DFT results

Task: estimate the PET-OMat-S (machine-learned potential) result for ordered ZnSe₀.₅Te₀.₅ in P3m1 (biaxially strained by +1.5% in the (112̄0) plane, cell otherwise fixed).
Answer: energy relative to the unstrained cell 3.921 meV/atom and mean in-plane stress, positive in tension 1.534 GPa

Task: estimate the GGA-PBEsol result for Heusler MnNi₂Ge.
Answer: density of states within about 0.2 eV of the Fermi level 0.674 states/eV per atom, mean Fermi velocity 3.986 10⁵ m/s, spin polarisation near the Fermi level -25.35 % and largest spin moment on one atom 3.204 μB

In the lab, Mn (complex cubic, I-43m) shows a Young's modulus of 201 GPa. In the lab, Mn (α, I-43m) shows a shear modulus of 79.5 GPa.
Task: estimate the AM05 result for manganese in Fm3̄m.
Answer: density of states within about 0.2 eV of the Fermi level 1.421 states/eV per atom, mean Fermi velocity 4.155 10⁵ m/s, shear modulus (Hill average) 143.9 GPa, Young's modulus (Hill average) 374.5 GPa, elastic constant C11 433.1 GPa and elastic constant C12 254.7 GPa

In the lab, Ir (Fm-3m) shows a shear modulus of 200 GPa, a Young's modulus of 517 GPa (polycrystal, annealed), a C11 of 580 GPa (fcc, 298 K) and a C12 of 242 GPa (single crystal, 300 K).
Q: What does AM05 give for fcc Ir in Fm-3m?
A: The density of states within about 0.2 eV of the Fermi level is 0.882 states/eV per atom, the mean Fermi velocity is 8.107 10⁵ m/s, the shear modulus (Hill average) is 251.1 GPa, the Young's modulus (Hill average) is 621.3 GPa, the elastic constant C11 is 660.3 GPa and the elastic constant C12 is 261.4 GPa.

Q: What does DFT-LDA give for SnSb2O6 in R3 (R3 order with 35% unlike pairs) (remark: doubtful: it includes the strain energy of another functional's geometry)?
A: The formation energy is -1.59 eV per atom.

Task: estimate the PBE+U result for Co12 Gd1 P7 Tm1 in P6̄.
Answer: lattice constant a 9.003 Å and lattice constant c 3.580 Å

Task: estimate the PW91 result for Ba2 Hf1 O6 Pb1 in Fm3̄m.
Answer: mean electron effective mass 0.28 electron masses

Task: estimate the r2SCAN+rVV10 result for a freestanding sheet of Ge2 Sc2 Se5.
Answer: theoretical smallest direct gap 1.002 eV

Q: What does GGA-PBEsol give for Ge1 Hg1 S1 Te1 in P4/mmm?
A: The lattice constant a is 4.002 Å, the lattice constant c is 5.907 Å, the density is 7.600 g/cm³ and the mean distance to the nearest neighbour is 2.829 Å.

Task: estimate the r²SCAN result for CsCl-type TaW.
Answer: density of states within about 0.2 eV of the Fermi level 0.724 states/eV per atom and mean Fermi velocity 6.812 10⁵ m/s

Task: estimate the LAK result for HgZnTe2 in P3m1 (P3m1 order with 33% unlike pairs) (remark: doubtful: it includes the strain energy of another functional's geometry).
Answer: formation energy -0.29 eV per atom

Q: What does r²SCAN give for F11 V1 Zr2 in Ibam?
A: The largest spin moment on one atom is 1.850 μB.

In the lab, TiCu (P4/nmm) shows a volume of 14.22 Å³/atom (diffraction).
Q: What does PET-OMat-S (machine-learned potential) give for gamma-TiCu in P4/nmm?
A: The volume is 14.3 Å³ per atom.

Task: estimate the MS2 result for HP-LaPdSn.
Answer: density of states within about 0.2 eV of the Fermi level 0.285 states/eV per atom

Task: estimate the GGA-PBEsol result for B2 Hf1 Ta1 in P4/mmm.
Answer: volume 12.7 Å³ per atom

Q: What does GGA-PBEsol give for Mg1 O6 Zn5 in C222 (uniaxial strain ε = +1.5% along [001])?
A: The mean electron effective mass is 0.17 electron masses.

Task: estimate the r²SCAN result for Ag1 Li1 Nb1 O6 Ta1 in R3 (uniaxial strain ε = +2% along [0001]) (remark: doubtful).
Answer: mean electron effective mass 1.48 electron masses

Q: What does GGA-PBE give for mawbyite (H₂PbFe₂As₂O₁₀) (biaxially strained by -2% in the (100) plane)?
A: The spin polarisation near the Fermi level is -19.84 %, the largest spin moment on one atom is 3.772 μB and the mean in-plane stress, positive in tension is -3.196 GPa.

Task: estimate the PET-OMAD-S (machine-learned potential) result for ordered Zr₀.₅Ti₀.₅N in P4/mmm (biaxially strained by -1.6% in the (001) plane).
Answer: volume 10.4 Å³ per atom

Task: estimate the revPBE+D3(BJ) result for I1 K10 N3 in P6̄m2 (remark: doubtful: it includes the strain energy of another functional's geometry).
Answer: formation energy 0.14 eV per atom

Measurements on AgBiSe2 (R-3m) find a = 4.165, c = 19.793 Å (diffraction). Measurements on AgBiSe2 (P-3m1) find a density of 7.95 g/cm³ (300 K, X-ray density).
Q: What does GGA-PBEsol give for β-silver bismuth selenide?
A: The density is 8.299 g/cm³, the mean distance to the nearest neighbour is 2.842 Å, the lattice constant a is 4.133 Å, the lattice constant c is 19.27 Å and the mean distance from the Bi site to its 6 nearest neighbours is 2.949 Å.

Q: What does r2SCAN+rVV10 give for ordered Ge₀.₂₅Si₀.₇₅C in Pmm2 (biaxially strained by -1% in the (001) plane)?
A: The theoretical band gap is 0.00 eV.

Task: estimate the PET-OMat-S (machine-learned potential) result for C1 N1 Nb1 W1 in Pmm2 (under +2.25% shear between [010] and [001]).
Answer: energy relative to the unstrained cell 3.614 meV/atom and shear stress 4.623 GPa

As measured, Si (Fd-3m) has a volume of 20.02 Å³/atom (298 K, diffraction).
Q: What does rVV10 give for silicon-I?
A: The volume is 20.6 Å³ per atom.